Calculated properties

formula & space group & system & theory & remark & cell volume per atom [Å³/atom] & expt. \\
\hline
SnVS2Se2 & P-3m1 & - & DFT-LDA & - & 20 & - \\
La2TaNbO8 & C2 & - & r2SCAN meta-GGA & - & 14 & - \\
Ba$_{4}$SbTe$_{2}$I & Fmmm & - & GGA-PBEsol & doubtful: it relaxed to a cell whose proportions differ from the given one's by over 8% & 42 & - \\
Nb$_{3}$Co$_{4}$Al & P4/mmm & - & MACE-MPA-0 (machine-learned potential) & - & 14 & - \\
Co$_{3}$PtCu$_{4}$ & P2/m & - & r2SCAN meta-GGA & - & 12 & - \\
PbGe$_{2}$Se$_{2}$Te & P3m1 & - & MACE-MPA-0 (machine-learned potential) & - & 27 & - \\
CdAl2O4 & P-42m & - & HSE06 hybrid DFT & - & 13 & - \\
CuRhSnSe$_{4}$ & Imma & - & MACE-MPA-0 (machine-learned potential) & - & 22 & - \\
Nb$_{3}$WCo$_{2}$Si$_{4}$ & C2 & - & HSE06 hybrid DFT & - & 14 & - \\
GaBN2 & P-6m2 & at 4 GPa & rev-vdW-DF2 & - & 11 & - \\
In3BP4 & Imm2 & +1.2% biaxial strain in the (001) plane & r2SCAN meta-GGA & - & 23 & - \\
La3Pd4Zn4 & Immm & - & OFR2 & - & 20 & - \\
Al & Im$\bar{3}$m & - & PET-OMat-S (machine-learned potential) & - & 17 & Al (Fm-3m): volume 16.41 Å³/atom (diffraction) \\
AgZn5 & P4/mmm & - & GGA-PBEsol & - & 14 & - \\
CrAg$_{2}$ & I4/mmm & - & GGA-PBEsol & - & 16 & - \\
PuSb & Fm$\bar{3}$m & biaxially strained by +2.25% in the (001) plane & r2SCAN meta-GGA & - & 33 & unstrained PuSb (Fm-3m): volume 30.39 Å³/atom (diffraction) \\
Ir$_{3}$Ni$_{3}$Cu & Cm & - & r2SCAN meta-GGA & - & 12 & - \\
PrBiSe$_{3}$ & Cmcm & - & PET-OMat-S (machine-learned potential) & - & 29 & - \\
InGa$_{3}$Al$_{2}$As$_{2}$Sb$_{4}$ & P1 & +2% uniaxial strain parallel to [010] & r2SCAN meta-GGA & - & 28 & - \\
VPSe & Immm & biaxially strained by +1.5% in the (001) plane & PET-OMat-S (machine-learned potential) & - & 16 & - \\
Ca$_{2}$ScSbO$_{6}$ & P4/mmm & - & PET-OMat-S (machine-learned potential) & - & 13 & - \\
YSc$_{2}$InN & P4/mmm & biaxially strained by +3% in the (100) plane & MACE-MPA-0 (machine-learned potential) & - & 20 & - \\
Ti$_{3}$MoAl$_{2}$ & P4/mmm & at 2 gigapascals & LAK & - & 16 & - \\
Ru$_{3}$CoAgAl$_{4}$ & Fmm2 & biaxially strained by +3.6% in the (001) plane & r2SCAN meta-GGA & - & 14 & - \\
Ba$_{2}$Sc$_{2}$O$_{5}$ & P4/mmm & at 3 gigapascals & r2SCAN meta-GGA & - & 15 & - \\
WMo$_{2}$Ni$_{2}$ & I4mm & - & r2SCAN meta-GGA & - & 14 & - \\
orthorhombic-I ZrO$_{2}$ & Pbca & - & GGA-PBEsol & - & 11 & ZrO2 (P21/c): volume 11.72 Å³/atom (diffraction) \\
ZrNbZn$_{6}$ & Amm2 & - & GGA-PBEsol & - & 15 & - \\
Pb$_{7}$SnS$_{6}$Se$_{2}$ & P2/m & biaxially strained by -1.5% in the (100) plane & GGA-PBEsol & - & 26 & - \\
high quartz (SiO$_{2}$) & - & -0.8% uniaxial strain parallel to [0001] & BKS (force field) & - & 14 & unstrained SiO2 (P6222): volume 13.23 Å³/atom (diffraction) \\
Fe$_{12}$Si$_{5}$ & R32 & - & PET-OMat-S (machine-learned potential) & - & 11 & - \\
β-InSe & - & at 0.5 gigapascals & HSE06+D3 & - & 30 & - \\